## Ba3InS4Cl (No. 140)
HSE results
calculated direct band gap: 3.98 eV

## Nb2Sb3S4F (No. 187)
vdW-DF-cx results
theoretical density: 5.64 g/cm3
decomposition energy ΔE_d (compound minus competing phases): 85 meV/atom
D(E_F): 0.20 per eV per atom

## sodium azide (No. 140)
r²SCAN results
ε_s: 8.0
measured: NaN3 (R-3m): static permittivity = 6.4

## ordered W0.8Mo0.2 (No. 87)
r²SCAN results
theoretical density: 17.42 g/cm3
decomposition energy ΔE_d (compound minus competing phases): 2 meV/atom
E_coh per atom: 7.50 eV/atom
D(E_F): 0.41 per eV per atom

## CsRbYF5 (No. 20)
r²SCAN results
magnetic moment per atom: 0.00 Bohr magnetons per atom

## α-diboron trioxide
r2SCAN+rVV10 results
theoretical density: 2.60 g/cm3
E_coh per atom: 6.81 eV/atom
measured: density = 2.56 g/cm³ (B2O3-I (hexagonal)), cohesive energy = 6.4718 eV per atom (hexagonal, 0 K)

## CsGa2SbSe2 (No. 115)
an independent-particle absorption spectrum (r2SCAN+rVV10, shifted to HSE06's gap) results
optical birefringence at 589 nm: 0.060
n(589 nm): 2.90
calculated absorption onset relative to the band gap: 0.06 eV

## YNi3B2 (No. 191), spin-restricted
r²SCAN results
average volume per atom: 11.0 Å³/atom

## ThSeS (P42/mmc)
HSE results
calculated band gap E_g: 2.85 eV

## Pb(SCN)Cl (No. 62)
r2SCAN+rVV10 results
average volume per atom: 20.4 Å³/atom
measured: volume = 20.74 Å³/atom (293 K, diffraction)

## YSnSi (No. 63)
phonons alone in PBEsol, at 300 K results
electron MFP at room temperature: 9.9 nm

## Cs2TeSe2 (No. 44)
r²SCAN results
high-frequency dielectric constant ε_∞: 6.04

## Sn4P3 (R-3m)
r²SCAN results
average volume per atom: 23.3 Å³/atom

## CaNbO3(OH) (No. 4)
GGA-PBEsol results
theoretical density: 4.13 g/cm3

## Ca2Cu2Br (No. 194)
r2SCAN+rVV10 results
calculated band gap E_g: 0.00 eV

## Hg3I (No. 189)
r2SCAN+rVV10 results
flat-surface solar absorptance: 44 %
−ε_1/ε_2 at 633 nm: 0.32
reflectance (633 nm): 58 %
T_vis (daylight, 10 nm thick film): 43 %
difference in %R between polarizations (λ = 633 nm): 32 points
principal plasma energy ratio ħω_p,mid/ħω_p,max: 1